Simulation summary

Formula & Space group & System & Theory & Mean atomic volume [A^3/atom] & lab value \\
\hline
GeNb3Te6 & Pnma & - & r²SCAN+D4 & 26.9 & - \\
Dy6C3S2 & C2/m & - & DFT-r2SCAN & 20.2 & - \\
RuSbS & P2$_1$/c & - & r²SCAN+rVV10 & 18.3 & - \\
Ta2Cr2C3 & R-3m & no spin & DFT-r2SCAN & 10.7 & - \\
SrMg$_{11}$Zn$_{12}$Se$_{24}$ & Pm & - & HSEsol & 24.5 & - \\
tetragonal BiOBr & P4/nmm & - & r²SCAN+rVV10 & 20.9 & volume 20.64 Å³/atom (diffraction) \\
2H-WTe$_2$ & P6$_3$/mmc & - & r²SCAN+D4 & 25.9 & - \\
BaSr2PbF8 & I4/mmm & - & DFT-r2SCAN & 17.3 & - \\
Fe$_8$Al & R-3 & - & DFT-r2SCAN & 11.8 & - \\
Ag$_8$Zn$_{15}$Al$_8$SnO$_{32}$ & I-4 & - & r²SCANh & 12.2 & - \\
Cs$_7$Fe$_4$F$_{15}$ & P2$_1$/c & - & r²SCAN+U & 19.8 & volume 19.86 Å³/atom (diffraction) \\
Tb5NiPb3 & P63/mcm & - & DFT-r2SCAN & 27.1 & - \\